formula	symmetry	case	measured	functional	remark	result
rhombohedral Sb	-	ε_biax = +2.25% in the (11-20) plane	-	PBEsol	doubtful: the k-mesh, or the interpolation on it, may be too coarse	density of states within about 0.2 eV of the Fermi energy 0.081 states/eV per atom
CuAl3	P-6m2	-	-	PBEsol	-	density of states within about 0.2 eV of the Fermi energy 0.340 states/eV per atom
Mo5Ni	No. 65	under 7.5 GPa	-	LDA	-	density of states within about 0.2 eV of the Fermi energy 0.987 states/eV per atom
CuPt-ordered Ga2AsSb	R3m	-	-	PBE	doubtful	density of states within about 0.2 eV of the Fermi energy 0.021 states/eV per atom
MgCu2	No. 227	under 5 GPa	-	RPBE	-	density of states within about 0.2 eV of the Fermi energy 0.406 states/eV per atom
BaSrNb2O6	No. 123	under 3 GPa	-	PBE	-	density of states within about 0.2 eV of the Fermi energy 0.254 states/eV per atom
SnGe	No. 12	ε_biax = +3% in the (010) plane	-	PBE	-	density of states within about 0.2 eV of the Fermi energy 0.489 states/eV per atom; energy relative to the unstrained structure 14.94 meV per atom; mean biaxial stress (tension positive) 0.757 GPa
CuGaTe2	No. 160	-	-	PBEsol	-	density of states within about 0.2 eV of the Fermi energy 0.183 states/eV per atom; Fermi velocity averaged over the Fermi surface 4.300 10⁵ m/s
HfTi3N2	No. 38	+1% biaxial strain parallel to (010), zero out-of-plane strain	-	PBE	-	density of states within about 0.2 eV of the Fermi energy 0.484 states/eV per atom
TaVS5	No. 107	-	-	PBEsol	-	density of states within about 0.2 eV of the Fermi energy 0.590 states/eV per atom
TaCrMo2N4	P-6m2	-2.25% uniaxial strain along [11-20]	-	LDA	-	density of states within about 0.2 eV of the Fermi energy 0.445 states/eV per atom
MoAg	No. 65	-	-	PW91+SOC	-	density of states within about 0.2 eV of the Fermi energy 0.733 states/eV per atom; Fermi velocity averaged over the Fermi surface 5.280 10⁵ m/s
Mo	Im-3m	-	shear modulus = 123 GPa (treated as isotropic solid), Young's modulus = 320 GPa (fiber), C11 = 460 GPa (bcc, single crystal, 298 K), C12 = 173 GPa (bcc)	r2SCAN	-	density of states within about 0.2 eV of the Fermi energy 0.561 states/eV per atom; Fermi velocity averaged over the Fermi surface 8.299 10⁵ m/s; Voigt–Reuss–Hill shear modulus 123.7 GPa; E_Hill 322.1 GPa; elastic stiffness coefficient c11 489.4 GPa; elastic stiffness coefficient c12 163.0 GPa
TaMoS2Se2	-	sheet, +0.5% biaxial strain in its plane	-	r2SCAN	-	density of states within about 0.2 eV of the Fermi energy 0.363 states/eV per atom
RuMo	Cmmm	-	-	r2SCAN	-	density of states within about 0.2 eV of the Fermi energy 0.964 states/eV per atom
Mn3Ga	No. 6	ε_biax = -0.75% in the (001) plane	unstrained Mn3Ga (I4/mmm): ordered moment = 2 μB (powder, for Mn, neutron diffraction)	PBEsol	-	density of states within about 0.2 eV of the Fermi energy 1.039 states/eV per atom; highest spin magnetic moment among all atomic sites 2.244 μ_B; energy relative to the unstrained structure 1.689 meV per atom; mean biaxial stress (tension positive) -2.649 GPa
TaWC2	No. 25	-	-	PBEsol	-	density of states within about 0.2 eV of the Fermi energy 0.617 states/eV per atom; Fermi velocity averaged over the Fermi surface 3.710 10⁵ m/s
Ge2SbGaTe5	No. 156	ε_biax = +0.75% in the (0001) plane	-	rev-vdW-DF2	-	density of states within about 0.2 eV of the Fermi energy 0.281 states/eV per atom
dhcp Al	No. 194	ε_biax = +2% in the (0001) plane	-	PBEsol	-	density of states within about 0.2 eV of the Fermi energy 0.415 states/eV per atom; Fermi velocity averaged over the Fermi surface 12.82 10⁵ m/s; energy relative to the unstrained structure 6.321 meV per atom; mean biaxial stress (tension positive) 2.706 GPa
BaSrRuTiO6	No. 216	-	-	PBEsol	-	density of states within about 0.2 eV of the Fermi energy 0.276 states/eV per atom; spin polarisation near the Fermi level -61.36 %; highest spin magnetic moment among all atomic sites 1.334 μ_B
NiCu	P4/mmm	on the lattice of AuCu	-	MS2	-	density of states within about 0.2 eV of the Fermi energy 0.931 states/eV per atom; Fermi velocity averaged over the Fermi surface 2.950 10⁵ m/s; spin polarisation near the Fermi level -67.36 %; highest spin magnetic moment among all atomic sites 0.884 μ_B
Zr4AlInN2	No. 187	-	-	r2SCAN	-	density of states within about 0.2 eV of the Fermi energy 0.366 states/eV per atom
δ-NbN	-	-	-	PBE	-	density of states within about 0.2 eV of the Fermi energy 0.466 states/eV per atom; Fermi velocity averaged over the Fermi surface 8.327 10⁵ m/s; E − E(WC-type) 178.0 meV per atom
NbWSe4	No. 187	-	-	r2SCAN+rVV10	-	density of states within about 0.2 eV of the Fermi energy 0.440 states/eV per atom
Co2Pd2SiGe	No. 156	[0001] axis strained uniaxially by -2.25%	-	LDA	-	density of states within about 0.2 eV of the Fermi energy 0.671 states/eV per atom
rock-salt NbC	-	-	shear modulus = 200 GPa (cubic, 293 K), Young's modulus = 580 GPa, C11 = 620 GPa (rock salt, single crystal), C12 = 200 GPa (rock salt, single crystal)	PBEsol	-	density of states within about 0.2 eV of the Fermi energy 0.360 states/eV per atom; Fermi velocity averaged over the Fermi surface 8.199 10⁵ m/s; Voigt–Reuss–Hill shear modulus 219.5 GPa; E_Hill 536.3 GPa; elastic stiffness coefficient c11 719.3 GPa; elastic stiffness coefficient c12 122.0 GPa
Sr2RuSnO6	No. 12	under uniaxial strain of +1% in the [100] direction, other dimensions fixed	-	PBEsol	-	density of states within about 0.2 eV of the Fermi energy 0.492 states/eV per atom; spin polarisation near the Fermi level -99.29 %; highest spin magnetic moment among all atomic sites 1.373 μ_B; energy relative to the unstrained structure 0.869 meV per atom; longitudinal stress in uniaxial tension (+) or compression (−) 2.531 GPa
Hf3ZrN4	Cmmm	+1.5% uniaxial strain along [001], other dimensions held	-	PBE	-	density of states within about 0.2 eV of the Fermi energy 0.328 states/eV per atom; energy relative to the unstrained structure 3.706 meV per atom; longitudinal stress in uniaxial tension (+) or compression (−) 6.604 GPa
MnP-type PdGe	Pnma	-2% biaxial strain in the (010) plane	-	PBEsol	-	density of states within about 0.2 eV of the Fermi energy 0.268 states/eV per atom; energy relative to the unstrained structure 5.429 meV per atom; mean biaxial stress (tension positive) -2.762 GPa
SnCSi6	R3m	-	-	PBE	doubtful	density of states within about 0.2 eV of the Fermi energy 0.089 states/eV per atom
TaTiRu2	No. 123	shear strain of +3% between the [110] and [001] directions	-	r2SCAN	doubtful	density of states within about 0.2 eV of the Fermi energy 0.792 states/eV per atom
Cu3In4	No. 139	+3% biaxial strain parallel to (100), zero out-of-plane strain	-	PBEsol	-	density of states within about 0.2 eV of the Fermi energy 0.372 states/eV per atom; energy relative to the unstrained structure 12.51 meV per atom; mean biaxial stress (tension positive) 3.277 GPa